Computed values

[PBE+D3] ordered In0.75Ga0.25Se (P3m1, No. 156), Sb-for-Se substitution (Sb_{Se}) (site 4 of 4), biaxial ε_∥ = -2% on (0001), 6.25% Sb: calculated largest gap near E_F = 0.423 eV, calculated HOMO-LUMO gap = 0.000 eV
[PBEsol] PdTa2Se5, neutral Pd-on-Se antisite (next to 2 Pd and 2 Ta) in a sheet, 32-atom cell (remark: doubtful): work function Φ = 5.0 eV
[PBE] Li6AsPO8 (Pm, No. 6): average volume per atom = 11 Å3/atom
[r²SCAN] delafossite CuRhO2 (R-3m), (11-20) surface, 4.6 Å film: surface energy γ = 1.6 J/m^2
[PBEsol] cristobalite-type GeO2(100) surface (P41212, No. 92), thickness t = 9.9 Å: conduction band minimum below the vacuum level = 5.2 eV
[PBEsol] Ti4CN (I-4m2): calculated E_gap = 0.0 eV
[PET-OMat-S+D3(BJ) (machine-learned potential)] B20 CoSi, neutral vacant Co site (Va_{Co}), supercell size: 32 atoms, chemical potential limit: Co-rich: formation energy E_f = 1.9 eV
[PBE+U] ZrTiO4, (100) film, about 8 Å thick, with Se for the outermost O: VBM depth below vacuum = 7.0 eV
[PBE+D3(BJ)] Sb2Se3 (Pnma, No. 62): calculated E_g (direct) = 0.815 eV; vs measured: smallest direct gap = 1.17 eV (orthorhombic, 298 K)
[PBE] ordered Ge0.75Si0.25 (P3m1, No. 156): average volume per atom = 23 Å3/atom
[LDA] KFeCl4 (P21/c, No. 14), neutral O in an interstitial position (O_{i}), 24-atom host supercell: total magnetic moment per cell = 20 Bohr magnetons, largest single-site spin moment (m_max) = 3.769 Bohr magnetons
[PW91] PbSeO3(001) surface (P21/m, No. 11), thickness t = 19.2 Å (remark: doubtful: the cells may differ in a second way, such as a distortion that only some of them made, so their differences needn't come from the stated change): VBM depth below vacuum = 5.8 eV
[PBEsol] CaGaGe (P63/mmc, No. 194), neutral Ge-on-Ga antisite defect (Ge_{Ga}), 36-atom host supercell: density of states within about 0.4 eV of the Fermi energy = 0.234 states/eV per atom
[SevenNet-l3i5 (machine-learned potential)] CoPtSi4 (R-3m, No. 166): elastic modulus C44 = 28.66 GPa
[SevenNet-0 (machine-learned potential)] HfTaTiRuO8 (P-1, No. 2): Debye temperature derived from elastic moduli = 456.3 K
[PBE] InAlO3 (Cc), (010) surface, 12.1 Å film (remark: doubtful: it includes the strain energy of another functional's geometry): surface energy γ = 1.2 J/m^2
[PET-OMat-S (machine-learned potential)] PdPt3S4 (Fmmm, No. 69): transverse acoustic velocity v_T in polycrystalline form = 1.850 km/s, Debye temperature derived from elastic moduli = 232.3 K
[HSE06] zinc-blende CdSe(110) surface, thickness t = 12.9 Å: calculated E_gap = 2.1 eV; vs measured: bulk CdSe (sphalerite, F-43m): band gap = 1.7 eV (300 K, direct)
[PBEsol] ZrPtGe2(100) surface (Pmn21, No. 31), thickness t = 8.1 Å: density of states within about 0.2 eV of the Fermi energy = 0.498 states/eV per atom
[PBEsol] PtPdGe2(100) surface (Pmn21, No. 31), thickness t = 9.1 Å: mean NN distance = 2.459 Å, film thickness measured between the outermost atomic centers = 7.373 Å, minimum interatomic distance = 2.417 Å
[TPSS] YSeH (P-6m2, No. 187), Hf-for-Y substitution (Hf_{Y}), ε_biaxial = +0.5%, strain plane (0001) in the ordered-cell basis, doping level 1/8: calculated largest gap near E_F = 1.457 eV, calculated HOMO-LUMO gap = 0.000 eV
[r²SCAN] KRbHfCl6 (F-43m, No. 216): average volume per atom = 28 Å3/atom
[r²SCAN] ordered AlP0.25As0.5Sb0.25 (P3m1, No. 156): a-axis lattice constant = 4.054 Å, c-axis length = 13.38 Å
[LDA] ZnI2, Se substituting for I in a sheet, 1 in 24: total magnetic moment per cell = 1 Bohr magnetons, largest single-site spin moment (m_max) = 0.651 Bohr magnetons
[PBE] InAl3C3 (P-6m2, No. 187): density of states within about 0.4 eV of the Fermi energy = 0.250 states/eV per atom
[PBE] chalcostibite CuSbS2 (Pnma): a-axis lattice constant = 6.135 Å, lattice parameter b = 3.833 Å, c-axis length = 14.49 Å, density = 4.863 g cm⁻³, mean NN distance = 2.353 Å, minimum interatomic distance = 2.299 Å; vs measured: a = 6.021, b = 3.802, c = 14.501 Å (orthorhombic chalcostibite, powder XRD, on the paper's own axes), density = 4.95 g/cm³ (chalcostibite, natural mineral)
[PBE] NaSrIn3P4 (P-43m, No. 215), Cd-for-Na substitution (Cd_{Na}), site fraction 1/4: a-axis lattice constant = 6.370 Å, average bond length at the dopant site (4 nearest neighbors) = 2.563 Å, lattice volume change on a per-atom basis = 1.251 %
[PBEsol] ordered In0.5Al0.5N(11-20) surface (P3m1, No. 156), thickness t = 10.0 Å: VBM depth below vacuum = 5.3 eV
[BLYP] TiAuCu2(110) surface (P4/mmm, No. 123), thickness t = 4.5 Å: work function Φ = 3.8 eV
[PET-MAD-S 1.6+D3(BJ) (machine-learned potential)] InBiSb2Se2Te4 (Pm, No. 6): G_VRH = 15.90 GPa, VRH-averaged elastic modulus E = 40.64 GPa, largest normal-mode wavenumber at the simulation cell's Brillouin-zone center = 183.1 cm-1, excess enthalpy over a mechanical mixture of Pm BiSbSeTe2 and Pm InSbSeTe2 = 4.529 meV atom⁻¹, ν (Hill average) = 0.278, polycrystalline P-wave velocity = 2.793 km/s
[PBEsol] Hg3SeTe2(100) surface (I-4m2, No. 119), thickness t = 6.8 Å: surface energy γ = 0.2 J/m^2
[LDA] Fe3SSe2 (P3m1, No. 156), isolated sheet, 1 monolayer (remark: doubtful): work function Φ = 4.7 eV